| Formula | Space group | Case | experiment | Functional | Remark | Result |
|---|---|---|---|---|---|---|
| chalcopyrite copper aluminum diselenide | - | - | volume = 21.54 Å³/atom (diffraction) | DFT-PBE | - | volume per atom 22.2 A^3/atom |
| In$_2$SSe | Pmn2$_1$ | (100) facet, thickness t = 6.0 Å | - | DFT-PBEsol | - | IP 5.42 eV |
| CsScMoWO8 | P3m1 | - | - | DFT-PBE | - | v$_t$ (polycrystal) 1.980 km/s; Debye temperature derived from elastic moduli 236.4 K |
| wurtzite GeSi | - | neutral silicon self-interstitial, supercell of 48 atoms | - | DFT-PBE | - | maximum host-atom displacement 2.531 Å |
| rhombohedral antimony(III) telluride | R-3m | two-dimensional (2D) nanosheet, 2 layers thick | - | r2SCAN+D3(BJ) | - | mean nearest-neighbour distance 3.028 Å; z$_{max}$ − z$_{min}$ of the atomic positions 17.72 Å; average layer-to-layer distance 10.36 Å |
| MoW$_3$ | Immm | (010) facet, thickness t = 6.7 Å | - | DFT-r2SCAN | doubtful: it includes the strain energy of another functional's geometry | surface energy γ 3.49 J m⁻² |
| AlInO$_3$ | R3c | - | - | DFT-r2SCAN | - | enthalpy of formation -2.52 eV atom⁻¹ |
| Ni3Cu3Sn2 | P-6m2 | - | - | MACE-MPA-0 (machine-learned potential) | - | bulk modulus B 129 GPa |
| Cs2AgAlCl6 | Fm-3m | neutral Cs vacancy, 40-atom cell | - | DFT-PBEsol | - | calculated max. energy gap near E$_F$ 2.083 eV; calculated energy gap between occupied and unoccupied states 0.000 eV |
| HfTe$_4$Ti | P-3m1 | neutral oxygen interstitial, supercell of 24 atoms | - | r2SCAN+rVV10 | - | mean density of states in a window of roughly ±0.4 eV centred on E$_F$ 0.309 states/eV per atom |
| hcp Hf | P63/mmc | (10-10) surface, 13.7 Å film | Hf (hcp, P63/mmc): work function = 3.6 eV (polycrystal) | DFT-PBEsol | - | work function Φ 3.98 eV |
| CuAu-I AlAs$_2$Ga | - | neutral aluminum monovacancy, 32-atom supercell, referenced to the pure elements | - | DFT (LDA) | - | formation energy E$_f$ 4.00 eV |